DFT results

r²SCAN run on HfIr2 [Cmmm] finished: crystal density = 19.52 g/cm3, nearest-neighbor distance averaged over all atoms = 2.748 Å, cell parameter a = 3.983 Å, b-axis length = 12.35 Å, c lattice constant = 3.894 Å, average nearest-neighbor distance at the 12-coordinate Hf site = 2.854 Å
PET-OMAD-S (machine-learned potential) run on Ba2NI [R-3m] finished: formation enthalpy = -1.1 eV/atom
SevenNet-l3i5 (machine-learned potential) run on Ba2Ta2O7 [Imma] (remark: without LO-TO splitting) finished: highest phonon wavenumber at q = 0 (without LO–TO splitting) = 802 cm⁻¹
PBEsol run on B2NP [P-4m2] finished: V/N = 9 Å3/atom
r²SCAN run on BaSrHfPtO6 [Cm] finished: highest zone-center phonon frequency of the computed cell = 812.5 cm⁻¹, excess enthalpy over a mechanical mixture of C2/m Sr2HfPtO6 and C2/m Ba2HfPtO6 = 11.61 meV atom⁻¹
PBEsol run on ordered NbGa0.5Al1.5 [R-3m] finished: calculated E_gap = 0.0 eV
PBEsol run on Ta3AlC2 MAX phase, under an applied pressure of 4 GPa finished: V/N = 13 Å3/atom; vs measured: Ta3AlC2 (P63/mmc) at ambient pressure: volume 13.18 Å³/atom (293 K, diffraction)
optB86b-vdW run on Rh3Ir [Pm-3m] finished: formation enthalpy = 0.0 eV/atom
r²SCAN run on Mg2CdZn3Se6 [P3m1] finished: V/N = 25 Å3/atom
PET-OMat-S (machine-learned potential) run on Pd2AgCu3 [P4/mmm] (remark: without LO-TO splitting) finished: highest phonon wavenumber at q = 0 (without LO–TO splitting) = 206 cm⁻¹
r²SCAN run on BaMgSnSe4 [P4/nbm], at the lattice parameters of BaMgTiSe4 finished: static dielectric constant = 8
PBEsol run on LaNiSi [I41md] finished: formation enthalpy = -0.7 eV/atom
PBEsol+DMFT run on SrCo2In2 [I4/mmm] finished: largest local d moment surviving at long times in the paramagnet = 0.455 Bohr magnetons, largest unscreened (instantaneous) d-shell local moment = 1.466 Bohr magnetons, quasi-particle mass in units of the bare band mass = 1.671
HSE03 run on Zr3InC [Pm-3m] finished: lowest zone-centre optic mode frequency (negative when imaginary) = 132.9 cm⁻¹
PBEsol run on InAlTe2 [R-3m] finished: lowest zone-centre optic mode frequency (negative when imaginary) = 64.22 cm⁻¹
PET-OMAD-S (machine-learned potential) run on CdZn2S3 [I-4m2], under biaxial strain of +1.5% in the (001) plane finished: V/N = 21 Å3/atom
LDA run on TiO2 [Fd-3m] finished: calculated E_gap = 3.2 eV; vs measured: TiO2 (tetragonal): band gap 3.1 eV
PBEsol run on TaPtAl [F-43m] finished: formation enthalpy = -0.7 eV/atom
PET-OMat-S (machine-learned potential) run on Zr3AuAl3Si2 [P-62m] finished: lowest zone-centre optic mode frequency (negative when imaginary) = 78.17 cm⁻¹
HSE06 run on ordered TiPtNiIn0.5Al0.5 [P-4m2], +1% strain applied along the [001] axis finished: V/N = 15 Å3/atom
PBEsol run on CdVPd2 [P4/mmm] finished: bulk elastic modulus = 170 GPa
PBEsol run on NbMo5 [Cmmm] finished: DOS within ~0.2 eV of EF = 0.527 states/eV per atom, Hill shear modulus = 116.5 GPa, VRH-averaged elastic modulus E = 304.5 GPa, orientationally averaged unscreened plasma frequency = 7.629 eV, direction-averaged resistivity scaling figure of merit (ρ0λ) = 7.278 10⁻¹⁶ Ω m², Poisson's ratio νH in the Hill approximation = 0.307
AFQMC run on rutile-type silicon(IV) oxide finished: cohesive energy per atom = 6.374 eV/atom; vs measured: cohesive energy 1809.7 kJ/mol (stishovite, 298 K, enthalpy of atomisation from thermochemical data)
LDA run on ordered In0.5Al0.5 [Cmcm] (remark: doubtful) finished: DOS within ~0.2 eV of EF = 0.402 states/eV per atom